Calculated properties

When a (001)-oriented film of ZrSc<sub>2</sub>Mg<sub>2</sub> (ca. 11 Å thick, in the ordered crystal's own setting) is calculated with MVS, the DOS near E<sub>F</sub> (about ±0.2 eV) is 0.712 states/eV per atom. When an isolated sheet of ordered ZrSe<sub>0.75</sub>Te<sub>1.25</sub> [Pm] (1 ML) is calculated with MACE-MPA-0 (machine-learned potential) (remark: doubtful: it includes the strain energy of another functional's geometry), the E<sub>f</sub> is -1.08 eV atom⁻¹. When the (101) surface of FeIn2Se4 [I-42m] (10.3 Å film) is calculated with DFT (PBEsol), the calculated energy band gap is 0.00 eV. When BiMnCsCl<sub>6</sub> [P312] is calculated with r2SCAN+rVV10 (remark: doubtful), the conduction-band effective mass is 1.22 mₑ. We ran HSE03 on Mo<sub>2</sub>Ti<sub>2</sub>NbS<sub>10</sub> [Cm] and found that its calculated energy band gap is 0.00 eV. When RuTa [Cmmm] is calculated with DFT (r2SCAN), the cell volume per atom is 15.7 Å3/atom. Experiment gives RuTa (P4/mmm) a volume of 15.79 Å³/atom (diffraction). When a neutral Ga-on-Hf antisite in Ga<sub>3</sub>NiRh<sub>2</sub>Hf<sub>3</sub> [P31m] (27-atom supercell, referenced to the pure elements) is calculated with hybrid DFT (HSE06) (remark: doubtful: it includes the strain energy of another functional's geometry), the E<sub>f</sub> is 1.59 eV. When the (010) BaHOCl surface [Pnma] (d<sub>slab</sub> = 7.1 Å) is calculated with PET-OMAD-S (machine-learned potential), the surface energy γ is 0.28 J/m2. When a neutral missing In atom (site 5 of 5) in In<sub>5</sub>Ag<sub>8</sub>Ni [Pm] (28-atom supercell) is calculated with hybrid DFT (HSE06), the DOS near E<sub>F</sub> (about ±0.4 eV) is 0.288 states/eV per atom. We ran PET-OMat-S (machine-learned potential) on PtLaAs [P-6m2] and found that its bulk elastic modulus is 99 GPa. When TiIr2Ga [P4/mmm] is calculated with optB88-vdW, the DOS near E<sub>F</sub> (about ±0.4 eV) is 0.580 states/eV per atom. When Fe<sub>2</sub>MnTi<sub>3</sub> [P4/mmm] is calculated with DFT (PBEsol), the E<sub>f</sub> is -0.42 eV atom⁻¹. We ran DFT (PBEsol) on the (110) Al<sub>4</sub>NiPtRu<sub>2</sub> surface [P4/mmm] (d<sub>slab</sub> = 8.5 Å) and found that its calculated energy band gap is 0.00 eV. We ran r2SCAN+D3(BJ)-ATM on the neutral In self-interstitial in AlIn<sub>7</sub>As<sub>5</sub>Sb<sub>3</sub> [Pm] (32-atom supercell, referenced to the pure elements) (remark: doubtful: it includes the strain energy of another functional's geometry) and found that its E<sub>f</sub> is 2.47 eV. We ran DFT (r2SCAN) on C incorporated on the P sublattice in InNaK<sub>2</sub>P<sub>2</sub> [C2/c] (1 of 8 replaced) and found that its net spin magnetic moment per cell is 0.999 Bohr magnetons and its largest on-site spin moment is 0.372 Bohr magnetons. When H2MnSeO5 [C2/c] is calculated with TASK (remark: not the ground state), the largest on-site spin moment is 4.653 Bohr magnetons.